Simulation summary

HSE gives PbFe₂O₄ (space group I4̄) a computed energy gap of 3.6 eV.
r²SCAN gives Mn₁₉Pb₄As₁₀ (space group P3̄m1) a heat of formation of -0.3 eV/atom.
r2SCAN+rVV10 predicts that GaGeBi2 (space group P3m1) has a ρ_calc of 7.65 g/cc, an energy relative to competing phases of 62 meV atom⁻¹, a cohesive energy of 2.98 eV/atom and a density of states at the Fermi energy of 0.14 per eV per atom.
r²SCAN predicts that ThMnAl(1 0 1) (space group Imma) has a γ_surf of 1.6 J/m^2.
r2SCAN+U gives PbNiO(BO₃) (space group Pnma) a maximum local magnetic moment of 1.01 μB, a saturation magnetic polarisation J_s of 0.14 T and a ferromagnetic stabilization energy relative to the lowest competing magnetic order of 3 meV per magnetic atom.
HSE predicts that VO₂ (vanadium dioxide) (space group Cmcm) has a maximum local magnetic moment of 1.51 μB, a saturation magnetic polarisation J_s of 0.00 T and a ferromagnetic stabilization energy relative to the lowest competing magnetic order of -9 meV per magnetic atom.
GGA-PBEsol predicts that NbV₂In (space group Fm3̄m) has a net spin moment of 0.0 μ_B/atom.
r²SCAN predicts that SrRu₂Te₅ (space group P2₁/c) has a heat of formation of -0.7 eV/atom.
r²SCAN predicts that SrInO2(NO2) (space group Pmmn) has a heat of formation of -1.5 eV/atom.
r²SCAN predicts that TaIr₁₂In₃B₂ (space group Pn3̄m) has a modulus of rigidity of 133 GPa and a Young modulus of 344 GPa.
r2SCAN+rVV10 gives ThSb (space group Fm-3m) a bulk modulus B of 87 GPa. In experiments on it, the bulk modulus is 84 GPa (high-pressure X-ray diffraction).
r2SCAN+rVV10 gives BiNbSbSe₆ (space group P1̄) a ρ_calc of 6.27 g/cc, an energy relative to competing phases of 41 meV atom⁻¹ and a cohesive energy of 3.66 eV/atom.
r2SCAN+rVV10 predicts that TiIr₂O₇ (space group P2₁) has a computed energy gap of 0.0 eV.
HSE gives MgMnTe2 (space group P3m1) a computed energy gap of 2.5 eV.
a learned potential, quasi-harmonic to first order, on a structure that the potential relaxed and DFT didn't predicts that beta-germanium(IV) nitride (space group P6₃/m) has an axial thermal expansivity (1/c)(dc/dT) at 300 K from an ML potential of 1.9 ×10⁻⁶ K⁻¹.
r²SCAN predicts that ZnSnP₂ (zinc tin phosphide) (space group P4̄m2) has a heat of formation of -0.3 eV/atom. As measured, ZnSnP2 (I-42d) has a formation enthalpy of -86.6 kJ/mol.